At the evGW0 level, triclinic Sr₂Sc₂B₄O₁₁ (P1̄, no. 2) shows a computed VBM–CBM gap of 8.29 eV.
At the HSE06 hybrid DFT level, orthorhombic VAgK₂S₄ (Fddd, no. 70) shows a computed VBM–CBM gap of 2.32 eV.
According to HSE06 hybrid DFT, cubic BeCaK₂F₆ (Fm3̄m, no. 225) has a computed VBM–CBM gap of 9.61 eV.
According to DFT (PBE), orthorhombic IrZrSi (Pnma, no. 62) (ISPIN = 1) has a computed VBM–CBM gap of 0.00 eV. In the lab, IrZrSi (C37 (Co2Si type), Pnma) shows a band gap of 0 eV (a metal, no gap).
At the HSE06 hybrid DFT level, tetragonal TaBiRa₂O₆ (P4/mmm, no. 123) shows a computed VBM–CBM gap of 2.11 eV.
At the r2SCAN meta-GGA level, UBi2 (P4/nmm) shows a computed VBM–CBM gap of 0.00 eV. Experimentally, it has a band gap of 0 eV (a metal, no gap).
According to HSE06 hybrid DFT, monoclinic Sn₂NaCs (P2₁/c, no. 14) has a computed VBM–CBM gap of 1.23 eV.
At the HSE06 hybrid DFT level, PbAu2S2 (C2/c) shows a computed VBM–CBM gap of 1.61 eV.
At the HSE06 hybrid DFT level, chalcopyrite CdSiAs₂ shows a computed VBM–CBM gap of 1.51 eV. As measured, CdSiAs2 (I-42d) has a band gap of 1.6 eV.
At the r²SCAN+rVV10 level, orthorhombic LuSbO₃ (Pnma, no. 62) shows a computed VBM–CBM gap of 2.88 eV.
According to HSE06 hybrid DFT, triclinic TlC₄O₂F₂ (P1̄, no. 2) has a computed VBM–CBM gap of 3.66 eV.
At the r2SCAN meta-GGA level, monoclinic OsWB (C2/m, no. 12) shows a computed VBM–CBM gap of 0.00 eV.
At the r²SCAN+rVV10 level, triclinic MoCuCl₄ (P1̄, no. 2) shows a computed VBM–CBM gap of 1.42 eV.
According to r2SCAN meta-GGA, tetragonal Be₄MgB₃ (P4/mmm, no. 123) has a computed VBM–CBM gap of 0.00 eV.
According to HSE06 hybrid DFT, orthorhombic Zn₂GeON₂ (Cmc2₁, no. 36) has a computed VBM–CBM gap of 2.56 eV.
At the DFT (PBE) level, monoclinic GdKCs₂Cl₆ (P2₁/c, no. 14) shows a computed VBM–CBM gap of 3.03 eV.
According to r²SCAN+rVV10, honeycomb RuBr₃ has a computed VBM–CBM gap of 0.25 eV.
According to evGW0, tetragonal PdK₂F₄ (P4/mmm, no. 123) has a computed VBM–CBM gap of 5.86 eV.
According to r2SCAN meta-GGA, tetragonal InFe₂Hf₂ (P4/mbm, no. 127) has a computed VBM–CBM gap of 0.00 eV.
According to r2SCAN meta-GGA, Zr6FeBi2 (P-62m) has a computed VBM–CBM gap of 0.00 eV.
At the HSE06 hybrid DFT level, tetragonal CuBiOTe (P4/nmm, no. 129) shows a computed VBM–CBM gap of 0.48 eV. Experimentally, it has a band gap of 0.4 eV (optical measurement).
At the r²SCAN+rVV10 level, orthorhombic GaScBa₂Te₅ (Cmc2₁, no. 36) shows a computed VBM–CBM gap of 0.82 eV.
At the HSE06 hybrid DFT level, orthorhombic Ce₂SrBaO₆ (Pmn2₁, no. 31) shows a computed VBM–CBM gap of 4.17 eV.
According to r2SCAN meta-GGA, rhombohedral CdHg₉ (R32, no. 155) has a computed VBM–CBM gap of 0.00 eV.